Calculated properties

- C$_{18}$H$_8$B$_2$N$_4$O$_4$ [No. 2], P = 2 GPa: r2SCAN+rVV10 average volume per atom 9.8 Å³ per atom [experiment: C18H8B2N4O4 (P-1) at ambient pressure: volume 11.64 Å³/atom (173 K, diffraction)]
- Y$_3$Si [No. 221]: HSE06 DOS near E$_F$ (about ±0.4 eV) 1.049 states/eV per atom
- MgAl$_2$Ga [No. 119]: r²SCAN average volume per atom 17.2 Å³ per atom
- Hf$_3$B$_2$N [No. 164], under uniaxial strain of -1.2% in the [0001] direction: r2SCAN+SOC calculated E$_{gap}$ 0.00 eV
- Sr$_2$Sn [No. 62]: MS2 effective mass of electrons 0.21 mₑ
- AgZnAsO$_4$ [No. 82]: HSE06 a 5.046 angstrom, theoretical density 4.860 g/cm³, average nearest-neighbour interatomic distance 1.833 angstrom
- CuAlTe$_2$ [No. 160]: optB88-vdW DOS near E$_F$ (about ±0.2 eV) 0.108 states/eV per atom
- LiGeBiS$_3$ [No. 156]: MS2 effective mass of electrons 0.31 mₑ
- CaPbTe2 [P4/mmm]: r²SCAN theoretical density 6.152 g/cm³, average nearest-neighbour interatomic distance 3.235 angstrom, a 4.576 angstrom, c-axis length 6.479 angstrom, mean bond length between the Pb site and its 6 nearest neighbours 3.237 angstrom
- MgZnSSe [No. 10], P = 9 GPa: r²SCAN average volume per atom 16.6 Å³ per atom
- ZnMg4Se2Te3 [C2/m]: PBEsol calculated lowest direct band-gap energy E$_{dir}$ 0.656 eV
- HfTi3Si2C6 [P3m1], +0.8% uniaxial strain along [11-20]: r²SCAN (remark: doubtful) effective mass of electrons 0.77 mₑ